K2TaSbO6 (space group #225) (pH: 7) was studied in a Pourbaix diagram (r2SCAN, with tabulated energies of ions and oxides), where its driving force to decompose in water at pH 7 and 1.23 V equals 0.11 eV per atom, its share of its atoms other than O and H that dissolve or leave as gas at pH 7 and 1.23 V equals 70 % and its volume of the solids with oxygen that it turns into at pH 7 and 1.23 V, over its own equals 0.4.

Within a Pourbaix diagram (r2SCAN+rVV10, with tabulated energies of ions and oxides), Zn(OH)2 (space group #36) (pH: 7) is found to have a driving force to decompose in water at pH 7 and 1.23 V of 0.06 eV per atom, a share of its atoms other than O and H that dissolve or leave as gas at pH 7 and 1.23 V of 100 % and a volume of the solids with oxygen that it turns into at pH 7 and 1.23 V, over its own of 0.0.